Calculated properties

[PBEsol] Y4Ag3In in P4/mmm: volume per atom = 24 Å³/atom
[HSE06] Ni4AgPdSn8 in C2/m, -3% biaxial strain in the (001) plane: computed E_gap = 0.0 eV
[MACE-MPA-0 (machine-learned potential)] AsTe in Fm-3m, +1% uniaxial strain along [001]: elastic strain energy = 1.067 meV per atom, uniaxial stress σ (positive in tension) = 1.298 GPa
[PBEsol] Zr5Te4 in I4/m, +3% uniaxial strain along [100]: density of states N(E) averaged over approximately EF ± 0.2 eV = 0.620 states/eV per atom, elastic strain energy = 5.240 meV per atom, uniaxial stress σ (positive in tension) = 2.231 GPa
[PBEsol] MgZn6S6Se in R3m, at 1.5 GPa: volume per atom = 20 Å³/atom
[PET-OMat-S (machine-learned potential)] platinum monogermanide in P6_3/mmc: stiffness matrix element C44 = 44.93 GPa, Poisson's ratio (Voigt–Reuss–Hill average) = 0.339, longitudinal sound velocity vl (polycrystalline) = 3.875 km s⁻¹, polycrystalline transverse sound velocity = 1.914 km s⁻¹, ΘD (elastic) = 245.5 K [expt.: PtGe (orthorhombic MnP-type, Pnma): Debye temperature 274 K (ceramic, calorimetric, low-temperature specific heat fit below 6 K)]
[PBEsol] magnesium telluride in R3m: stiffness matrix element C33 = 56.64 GPa, stiffness matrix element C44 = 9.90 GPa, Poisson's ratio (Voigt–Reuss–Hill average) = 0.358, longitudinal sound velocity vl (polycrystalline) = 3.683 km s⁻¹, polycrystalline transverse sound velocity = 1.730 km s⁻¹, ΘD (elastic) = 180.1 K
[OFR2] ordered Hf2.5Zr0.5ZnO in Amm2, at 16 GPa: density of states N(E) averaged over approximately EF ± 0.2 eV = 0.601 states/eV per atom
[PET-OMat-S (machine-learned potential)] FeMnPtAu5 in Pmm2: formation enthalpy = 0.0 eV atom⁻¹
[PET-OMat-S (machine-learned potential)] SrNiCuAu in Pm, +1% biaxial strain in the (100) plane, other dimensions held: elastic strain energy = 1.914 meV per atom, average in-plane stress (tensile positive) = 1.415 GPa
[AM05] K2MnGeF6 in R-3, spins 120° spiral: net spin moment = 0.0 μB/atom
[SevenNet-l3i5 (machine-learned potential)] ZrWMn4 in F-43m (remark: without LO-TO splitting): top zone-centre optical mode = 295 1/cm
[HSE12] AlB2 in P6/mmm, +2% uniaxial strain along [1-100]: computed E_gap = 0.0 eV
[rVV10] CCl2Se4 in Pna21: effective mass of electrons = 0.54 m_0
[r²SCAN] FeCo2Pt4Ni in P2/m (remark: doubtful: it includes the strain energy of another functional's geometry): formation enthalpy = -0.2 eV atom⁻¹
[PBEsol] RhCoRu2Ni2 in Cm, at 4 GPa: density of states N(E) averaged over approximately EF ± 0.4 eV = 1.417 states/eV per atom, spin polarization near the Fermi level = -6.82 %, largest local magnetic moment (spin contribution) = 1.313 μB
[optPBE-vdW] Ta3RhFe2Al3 in P-62m: formation enthalpy = -0.4 eV atom⁻¹
[PET-MAD-S 1.6 (machine-learned potential)] BaSrHfS4 in Cmmm, -0.5% biaxial strain in the (001) plane: volume per atom = 27 Å³/atom
[M06-2X] Rb2InBiCl6 in Fm-3m: photon energy at which the absorption coefficient reaches 10 μm⁻¹ = 3.963 eV, reflectivity at 589 nm = 9.792 %, optical constant n at 589 nm = 1.911, Im(ñ) at 589 nm = 0.000, optical constant n at 193 nm = 1.046, Im(ñ) at 193 nm = 0.495
[r2SCAN+D3(BJ)] C26H34N4 in P-1 (remark: doubtful: the cell isn't fully relaxed): volume per atom = 8 Å³/atom [expt.: volume 8.30 Å³/atom (173 K, diffraction)]
[rev-vdW-DF2] Ti3S4SeTe in P3m1, at 2 GPa: density of states N(E) averaged over approximately EF ± 0.2 eV = 0.350 states/eV per atom
[PBEsol] GeSi6C in Amm2, -1.5% uniaxial strain along [001]: volume per atom = 18 Å³/atom
[LDA] Li2HgSnS2Se2 in Fmm2: bulk modulus B0 = 41 GPa
[PBEsol] ordered Cd2PdGa0.5Al0.5 in P-6m2: volume per atom = 18 Å³/atom
[r²SCAN] ordered Cd0.5Hg0.5O in P4/nmm: crystallographic density Dx = 10.44 g/cm³, average nearest-neighbour interatomic distance = 2.355 Å, cell length a = 3.355 Å, lattice constant c = 9.746 Å, average distance from the Hg site to its 6 nearest neighbors = 2.418 Å
[r²SCAN] ordered Y3Ru2Zn0.5Cd0.5 in P4/mmm, -2.25% uniaxial strain along [001], other dimensions held: average nearest-neighbour interatomic distance = 2.950 Å, d_min(Ru–first shell) = 2.891 Å, d_max from Ru to its first coordination shell = 2.976 Å
[PBEsol+DMFT] W2CrSe4Te2 in P3m1, at 2 GPa: largest local d moment surviving at long times in the paramagnet = 0.213 μB, highest instantaneous on-site magnetic moment of the d electrons = 2.110 μB
[MACE-MPA-0 (machine-learned potential)] Y2Ni3InGe4 in P-4m2: lowest q = 0 optical phonon frequency ν_opt (minus sign if imaginary) = 52.35 1/cm
[HSE06+D3] copper(I) dicyanamide in Cmcm (remark: doubtful): directional harmonic mean hole mass ⟨1/mh*⟩⁻¹ = 1.011 m_0
[LAK] Ta2CoAl3 in R-3m: density of states N(E) averaged over approximately EF ± 0.2 eV = 0.733 states/eV per atom
[HSE06] La2CrAlO6 in P4/mmm (remark: not the ground state): formation enthalpy = -3.2 eV atom⁻¹
[PET-OMat-S (machine-learned potential)] Pd6AlSn in Amm2: formation enthalpy = -0.6 eV atom⁻¹